Simulation summary

According to PBE0, C$_7$H$_{13}$ClN$_2$O$_5$ in P2$_1$/c, #14 (+2.4% shear, axes [001] and [010]) has a calculated E$_g$ (direct) of 6.907 eV. According to GLLB-SC, SnGe$_3$Se$_3$Te in Pm, #6 (+3.38% shear, axes [010] and [100]) has an effective mass of electrons of 0.25 m₀. At the DFT-LDA level, Mg$_2$PbCl$_6$ in P$\bar{3}$1m, #162 ((0001)-plane biaxial strain: +3%) shows a calculated band-gap energy of 3.8 eV. At the DFT (PBEsol) level, double perovskite La$_2$FeCoO$_6$ in R$\bar{3}$, #148 (-0.75% [0001] uniaxial strain) shows a net magnetic moment μ of 0.5 μB per atom. At the BEEF-vdW level, VZrS$_2$Se$_2$ in C2/m, #12 shows a formation energy per atom of -1.0 eV atom⁻¹. At the PBEsol+DMFT level, NbIrCo$_6$ in P4/mmm, #123 shows a long-time d-shell moment in the paramagnet (maximum over sites) of 0.444 μB, a largest instantaneous d-shell magnetic moment of 1.726 μB and a m*/m$_{band}$ of 1.591. According to r2SCAN meta-GGA, Ti$_3$Ru in Immm, #71 has an a of 3.103 angstrom, a unit-cell parameter b of 4.486 angstrom, a unit-cell parameter c of 9.029 angstrom, a density ρ of 6.466 g/cc, a mean nearest-neighbour distance of 2.616 angstrom and a shortest Ru nearest-neighbor distance of 2.578 angstrom. At the BEEF-vdW level, Mg$_5$Y in C2/m, #12 shows a near-Fermi-level density of states (DOS, window half-width ≈ 0.2 eV) of 0.546 states/eV per atom and an energy difference ΔE with respect to the Cmmm phase of 30.07 meV per atom. According to PET-MAD-S 1.6 (machine-learned potential), Mg$_7$Sn in Fm$\bar{3}$m, #225 ((001)-plane biaxial strain: +1%) has a cell volume per atom of 23 Å³ per atom. At the r2SCAN meta-GGA level, PdAu in R$\bar{3}$m, #166 ((11$\bar{2}$0)-plane biaxial strain: +1.5%) shows a cell volume per atom of 16 Å³ per atom. At the r²SCAN+D3(BJ) level, Cs$_2$SnCl$_3$Br in I4mm, #107 shows a directional harmonic mean hole mass ⟨1/m$_h$*⟩⁻¹ of 0.212 m₀. According to DFT (PBEsol), VIrRhCo in Pmmm, #47 has an incompressibility of 304 GPa. According to DFT-LDA, SrPtF$_6$ in Fm$\bar{3}$m, #225 ((001)-plane biaxial strain: +3%) (remark: doubtful) has a directional harmonic mean hole mass ⟨1/m$_h$*⟩⁻¹ of 6.668 m₀. According to OFR2, 1T-hafnium ditelluride in P$\bar{3}$m1, #164 (-1.6% [11$\bar{2}$0] uniaxial strain) has a calculated band-gap energy of 0.0 eV. At the PET-OMat-S (machine-learned potential) level, Au2CdPbS3Te in Cm (on the lattice of Ag2CdPbS3Te) shows a VRH Poisson's ratio of 0.394, a speed of sound (longitudinal, polycrystalline) of 2.249 km/s, a polycrystalline shear wave velocity of 0.942 km/s and a θ$_D$^el of 104.3 K. According to r2SCAN meta-GGA, ZrTaPt8 in Cmmm has a cell volume per atom of 16 Å³ per atom. According to DFT (PBEsol), LaBiFe$_2$O$_6$ in Pmn2$_1$, #31 has a net magnetic moment μ of 0.6 μB per atom. According to HSE06 hybrid DFT, Cs$_2$AgCuBr$_6$ in I4/mmm, #139 ((001)-plane biaxial strain: +2%) (remark: doubtful) has a calculated E$_g$ (direct) of 0.541 eV. At the r2SCAN meta-GGA level, Rh$_5$Ge in C2/m, #12 ((001)-plane biaxial strain: -3%) shows a calculated band-gap energy of 0.0 eV. At the SevenNet-l3i5 (machine-learned potential) level, CuPdSn6 in R-3 shows a VRH shear modulus G of 5.83 GPa, a Hill-averaged Young's modulus of 16.85 GPa, an elastic stiffness coefficient c$_{11}$ of 66.76 GPa, an elastic stiffness coefficient c$_{12}$ of 55.41 GPa, an elastic stiffness coefficient c$_{13}$ of 46.54 GPa and an elastic stiffness coefficient c$_{33}$ of 51.38 GPa. At the r2SCAN meta-GGA level, BaHSeBr in P6$_3$mc, #186 shows a formation energy per atom of -1.6 eV atom⁻¹. According to r2SCAN meta-GGA, CoInSn in F$\bar{4}$3m, #216 has an incompressibility of 105 GPa. At the r2SCAN meta-GGA level, LaLiCdAs$_2$ in P3m1, #156 shows a formation energy per atom of -1.1 eV atom⁻¹. At the r2SCAN meta-GGA level, TaNb$_4$N$_5$ in R$\bar{3}$m, #166 (at a pressure of 3 GPa) shows a near-Fermi-level density of states (DOS, window half-width ≈ 0.2 eV) of 0.450 states/eV per atom. According to evGW0@PBEsol, double perovskite La$_2$ZnPtO$_6$ has a calculated band-gap energy of 3.4 eV. According to BLYP, Sr2VGeO6 in Fm-3m (+2.25% shear strain between [001] and [110]) has a near-Fermi-level density of states (DOS, window half-width ≈ 0.2 eV) of 0.417 states/eV per atom, a spin polarization near E$_F$ of 100 % and a largest on-site spin moment of 0.975 μB. According to DD-r²SCANH, CH$_6$N$_4$O$_4$ in P2$_1$/c, #14 (at a pressure of 8 GPa) (remark: doubtful: the step to a band edge, which was taken from another method's bands, may not hold here) has a calculated E$_g$ (direct) of 4.683 eV. At the r2SCAN meta-GGA level, NbCr6Mo in P4/mmm shows a cell volume per atom of 13 Å³ per atom. According to r²SCAN+D4, C$_9$H$_{11}$ClN$_2$O in P$\bar{1}$, #2 (remark: doubtful) has an effective mass of electrons of 4.96 m₀. According to DFT (PBEsol), bismuth(III) selenide (Bi$_2$Se$_3$) in P31c, #159 ((10$\bar{1}$0)-plane biaxial strain: -1%) (remark: doubtful: the gap is so narrow that the bands may be crossed or inverted) has a calculated E$_g$ (direct) of 0.128 eV. When unstrained Bi2Se3 (rhombohedral alpha, R-3m) is measured, the band gap is 0.35 eV. At the DFT (PBEsol) level, niobium(V) oxide (Nb$_2$O$_5$) in Pbam, #55 shows a cell volume per atom of 17 Å³ per atom. In the lab, Nb2O5 (C2/c) shows a volume of 11.91 Å³/atom (diffraction). At the AM05 level, KTlPb$_2$Br$_6$ in R3, #146 shows a directional harmonic mean hole mass ⟨1/m$_h$*⟩⁻¹ of 0.409 m₀.